DFT results

crystal & space group & case & expt. & method & result \\
\hline
Zn3STe2 & C222 & - & - & HSEsol & calculated E$_{gap}$ 1.1 eV \\
SbGaO$_{3}$ & No. 62 & - & - & MS-PBEl & average electron effective mass 1.12 m₀ \\
LaBiIn2O6 & Pmn21 & - & - & DFT-HSE06 & calculated E$_{gap}$ 4.0 eV \\
Ni$_{5}$CuGa$_{4}$ & No. 123 & -2.4% biaxial strain in the (001) plane & - & DFT (LDA) & calculated E$_{gap}$ 0.0 eV \\
Li$_{2}$Tl$_{2}$SiS$_{6}$ & No. 9 & - & - & DFT-HSE06 & calculated E$_{gap}$ 2.4 eV \\
VMoSi & No. 62 & - & - & DFT-PBEsol & electronic DOS in a window of about ±0.4 eV centered on the Fermi energy 0.804 states/eV per atom \\
Fe$_{3}$Ni & No. 65 & - & - & DFT-r2SCAN & K$_{0}$ 190 GPa \\
Cr$_{2}$Te$_{2}$BrI & No. 25 & spins alternating (010) planes & - & rev-vdW-DF2 & average volume per atom 28 A^3/atom \\
Ir$_{2}$BC$_{3}$ & No. 42 & - & - & DFT-HSE06 & calculated E$_{gap}$ 0.0 eV \\
PoBiBr & No. 156 & - & - & rev-vdW-DF2 & ΔH$_{f}$ -0.6 eV atom⁻¹ \\
ScMnAu2 & P4/mmm & on the lattice of ScMnPt2 & - & PBEsol+SOC & calculated E$_{gap}$ 0.0 eV \\
In3PAs2 & Imm2 & -0.8% biaxial strain in the (001) plane & - & GFN1-xTB (tight binding) & average volume per atom 27 A^3/atom \\
epsilon-Bi$_{2}$O$_{3}$ & - & +2% uniaxial strain along [100] & unstrained Bi2O3 (Pccn): volume = 17.62 Å³/atom (293 K, diffraction) & DFT-r2SCAN & average volume per atom 18 A^3/atom \\
CaFe$_{5}$ & No. 191 & - & - & BEEF-vdW & electronic DOS in a window of about ±0.2 eV centered on the Fermi energy 1.081 states/eV per atom; near-E$_{F}$ spin polarization -35.46 %; maximum atom-resolved spin moment 2.428 μ_B \\
MnNiGe & No. 194 & spins parallel & - & WC & maximum atom-resolved spin moment 2.777 μ_B \\
Ti$_{3}$VC$_{2}$N$_{2}$ & No. 166 & - & - & PET-OMAD-S (machine-learned potential) & shear modulus (VRH average) 172.3 GPa; Hill Young's modulus E$_{H}$ 427.3 GPa; C$_{11}$ 493.1 GPa; C$_{12}$ 148.3 GPa; C$_{13}$ 180.6 GPa; C$_{33}$ 460.2 GPa \\